First-principles data

compound, space group, case, experiment, functional, remark, result
Zn2NiO4, "Imma, #74", -0.75% (010) biaxial strain, -, PBEsol+DMFT, -, long-time d-shell moment in the paramagnet (maximum over sites) 0.304 μ_B; maximum short-time (τ = 0) d-shell moment 1.233 μ_B; m*/m_band 1.257
WZrS3Se, "Pm, #6", +1.5% axial strain in the [001] direction, -, GFN1-xTB (tight binding), doubtful: it relaxed to a cell whose proportions differ from the given one's by over 8%, density of states within about 0.2 eV of the Fermi energy 0.876 states/eV per atom; E_strained − E_unstrained 1.097 meV atom⁻¹; uniaxial normal stress (compression negative) 1.044 GPa
zinc-blende beryllium telluride, -, +0.8% (111) biaxial strain, unstrained BeTe (F-43m): smallest direct gap = 4.2 eV, HSE, -, calculated lowest direct bandgap 4.387 eV; harmonic average of the effective mass of holes over crystal directions 0.289 mₑ; E_strained − E_unstrained 1.285 meV atom⁻¹; half-trace of the in-plane stress tensor (compression negative) 1.142 GPa
AuSrAs, "P6_3/mmc, #194", -, -, vdW-DF-C09, -, E_f -0.94 eV per atom
Al2In4SbAs5, "P3m1, #156", -, -, GGA-PBEsol, -, calculated VBM–CBM gap 0.00 eV
Ga2In4Se5S, "P3m1, #156", -, -, HSE06+D3, -, calculated VBM–CBM gap 1.35 eV
Ba2TeSe2, "I4/mmm, #139", -, -, GGA-PBEsol, -, stiffness matrix element C33 88.56 GPa; stiffness matrix element C44 -7.05 GPa
LiTiCoSn, F-43m, -, -, r²SCAN, -, atomic volume 14.0 A^3/atom
LaCoIn6, P4/mmm, -, -, HSE03, -, atomic volume 24.2 A^3/atom
PbMgBa, "P4/nmm, #129", -, -, GGA-PBEsol, -, atomic volume 33.0 A^3/atom
AgReO4, I41cd, -, "AgReO4 (I41/a): volume = 14.18 Å³/atom (297 K, diffraction)", PBE0, doubtful: the cell isn't fully relaxed, atomic volume 18.4 A^3/atom
CoSbSe4, "C2/m, #12", -, -, MACE-MPA-0 (machine-learned potential), doubtful: it includes the strain energy of another functional's geometry, E_f -0.19 eV per atom